Computed values

According to DFT-r2SCAN, EuCuOSe [P4/nmm, no. 129] has a N(E) within ~0.2 eV of EF of 0.806 states/eV per atom, an electron spin polarization in an energy window around EF of 70.06 % and a maximum spin magnetic moment on a single atom of 6.230 μ_B.
According to SevenNet-0 (machine-learned potential), titanium niobium germanide (Ti2NbGe2) [P4/mbm, no. 127] (remark: without LO-TO splitting) has a highest phonon wavenumber at q = 0 (without LO–TO splitting) of 250 1/cm.
According to MS1, a potassium dopant on a barium site (site 3 of 3) in intermetallic Ba5Pd2Sn [Fmmm, no. 69] (site fraction 1/20) (remark: doubtful: it includes the strain energy of another functional's geometry) has a ΔE_sub of 0.60 eV.
At the MACE-MPA-0 (machine-learned potential) level, Fe2S3N [Pm, no. 6] shows a shear modulus (VRH average) of 95.51 GPa, a Hill-averaged Young's modulus of 240.2 GPa, a frequency of the highest optical mode at Γ in the computed cell of 435.5 1/cm, a mixing enthalpy with respect to Pnnm FeN2 and Pnnm FeS2 of 255.8 meV per atom, a Hill-averaged Poisson ratio of 0.257 and an aggregate compressional wave velocity VP of 7.575 km/s.
At the DFT-r2SCAN level, intermetallic Hf2Ni9Sn [P4/mmm, no. 123] shows a N(E) within ~0.4 eV of EF of 0.366 states/eV per atom.
According to DFT-r2SCAN, Ba4Na4Se3SF4 [I4mm, no. 107] (remark: doubtful) has a hole conductivity effective mass (directional harmonic mean) of 1.094 m_0.
According to DFT-HSE06, a (100)-oriented intermetallic Pt7Sn3 surface [C2/m, no. 12] (15.2 Å slab) (remark: doubtful: it includes the strain energy of another functional's geometry) has a surface energy σ of 1.09 J/m².
According to MACE-MPA-0 (machine-learned potential), potassium actinium bismuth telluride (K2AcBiTe4) [P2/m, no. 10] has a shear modulus (VRH average) of 12.86 GPa, a Hill-averaged Young's modulus of 32.68 GPa, a Hill-averaged Poisson ratio of 0.271, an aggregate compressional wave velocity VP of 2.768 km/s, a transverse sound velocity vt of the polycrystalline aggregate of 1.552 km/s and a θD from elastic constants of 150.6 K.
According to PET-OMAD-S (machine-learned potential), intermetallic Zr5Ru [P4/mmm, no. 123] has a C44 of 46.16 GPa, a Hill-averaged Poisson ratio of 0.339, an aggregate compressional wave velocity VP of 4.401 km/s, a transverse sound velocity vt of the polycrystalline aggregate of 2.175 km/s and a θD from elastic constants of 266.3 K.
At the DD-r²SCANH level, a neutral oxygen-site vacancy (5-fold site) in Ba2AgSbO6 [I4/m, no. 87] (50-atom simulation cell) shows a calculated width of the largest electronic gap close to EF of 1.126 eV and a calculated energy of the lowest unoccupied state relative to the highest occupied state of 0.670 eV.
At the SOGGA level, a (0001)-oriented intermetallic TaCo3 surface [P63/mmc, no. 194] (8.2 Å slab) (remark: doubtful: it includes the strain energy of another functional's geometry) shows a surface energy σ of 3.05 J/m².
According to DFT (LDA), a sheet of As2S2Se [P21/c] (2 layers) has a conduction band minimum below the vacuum level of 4.20 eV.
At the DFT-r2SCAN level, a (101)-oriented intermetallic Sr4Mg3 surface [I4/mmm, no. 139] (8.1 Å slab) shows a N(E) within ~0.2 eV of EF of 0.966 states/eV per atom.
At the r²SCAN+D3(BJ)-ATM level, a (100)-oriented Zn2NI surface [Pnma, no. 62] (9.5 Å slab) shows a surface energy σ of 0.74 J/m².
At the DFT-PBEsol level, the (100) surface plane of cesium lithium chloride (CsLiCl2) [P4/nmm, no. 129] (12.1 Å slab) shows an ionization energy of 6.21 eV.
According to DFT-PBEsol, neutral hafnium on the gallium site (next to 8 Ga and 4 Hf) in intermetallic HfMoGa6 [P4/mmm, no. 123] (32-atom simulation cell) has a N(E) within ~0.4 eV of EF of 0.448 states/eV per atom.
At the PBEsol+DMFT level, Fe substituting for Co (site 1 of 4) in Co3Pd2 [P-6m2] (16.7% Fe) shows a largest persistent d-electron local moment in the paramagnet of 2.415 μ_B and a maximum equal-time d-shell moment of 2.713 μ_B.
According to DFT-PBEsol, a neutral platinum self-interstitial in barium platinum tin germanide (Ba2Pt6SnGe) [C2/m, no. 12] (30-atom simulation cell) has a N(E) within ~0.4 eV of EF of 0.391 states/eV per atom.
According to DFT-PBEsol, a neutral S interstitial in Y4InS2 [P21/m] (28-atom cell) has a N(E) within ~0.4 eV of EF of 0.585 states/eV per atom.
According to r²SCAN+rVV10, a (100)-oriented Zn5S2SeTe2 surface [I-4m2, no. 119] (4.0 Å slab) has a conduction band minimum below the vacuum level of 3.19 eV.
At the DFT-r2SCAN level, a neutral silicon-site vacancy (site 1 of 5) in Sn3Si5C2Ge6 [P1, no. 1] (32-atom simulation cell) shows an avg. 1NN radial relaxation around the defect (+ outward, − inward) of 0.131 Å and a maximum displacement of a host atom from its unrelaxed position of 0.665 Å.
According to DFT-HSE06, Ca2SF2 [P-3m1, no. 164] has a calculated Eg of 4.78 eV.
According to rVV10, Hf2ZrNbS8 [Pm] has a compression modulus of 41 GPa.
According to rVV10+U, α-uranyl oxide [P-3m1, no. 164] has a volume of 13.4 Å³ per atom. As measured, UO3 (Pm-3m) has a volume of 17.82 Å³/atom (diffraction).